Bi2S3 [Pccn], +2.4% biaxial strain in the (001) plane by revTPSS -> electron effective mass m* 0.35 m_0 [expt.: Bi2S3 (Pnma): electron mass = 0.76 m_e (polycrystal, 3.4e+19 carriers per cm³, 295 K)]